Computed values

monoclinic Cr5Te8 [C2/m] by LDA -> density of electronic states g(E) within roughly 0.4 eV on either side of the Fermi level 0.443 states/eV per atom, spin polarisation near the Fermi level 56.35 %, largest on-site spin moment 2.925 μB
InGaPAs [Cm] by RPBE -> theoretical widest gap in the density of states around EF 0.319 eV, theoretical ε(lowest unoccupied) − ε(highest occupied) 0.319 eV
Ti2CN [P4/mmm] by PBE -> density of electronic states g(E) within roughly 0.2 eV on either side of the Fermi level 0.309 states/eV per atom, mean carrier speed at the Fermi energy 6.075 10⁵ m/s
Sb2SeTe2 [R-3m] by HSEsol -> theoretical direct band gap 0.367 eV [measured: Sb2SeTe2 (alloy, R-3m): band gap 0.24 eV (300 K, infrared transmission)]
NbWTe4 [Cm], sheet, 1 layer by rVV10 -> formation energy from the elements -0.05 eV/atom
BaZrTe6 [Amm2], two-dimensional (2D) nanosheet, 1 layer by LDA (remark: doubtful) -> WF 4.56 eV
MnCr2O4 (manganese chromite) [F-43m], Sn_Cr, 1 in 8 by PBEsol (remark: doubtful: the moment doesn't fit the electron count, so bands are partly filled on this k-mesh) -> theoretical widest gap in the density of states around EF 0.619 eV, theoretical ε(lowest unoccupied) − ε(highest occupied) 0.000 eV [measured: undoped MnCr2O4 (Fd-3m): band gap 2.5 eV (single crystal, 10 K, optical conductivity onset from reflectivity)]
CuPt-ordered In0.5Al0.5P (11-20), 6.0 Å film by PBE+D3(BJ) -> electron affinity 4.77 eV
TiMoAl6 [C2/m], neutral Va_Al (next to 8 Al, 1 Mo and 3 Ti), 24-atom cell, from the pure elements by PBEsol -> defect formation enthalpy ΔHf 2.32 eV
SbFeO3 [R3c], Zn_Sb, 1 in 6 by WC (remark: doubtful) -> total magnetic moment per cell 0.124 μB, largest on-site spin moment 3.624 μB
BiSbS3 [Cm] by PBE+D3(BJ) -> mean atomic volume 24.3 Å^3/atom
orthorhombic ruthenium diboride, C_B, 1 in 16 by r2SCAN -> density of electronic states g(E) within roughly 0.4 eV on either side of the Fermi level 0.269 states/eV per atom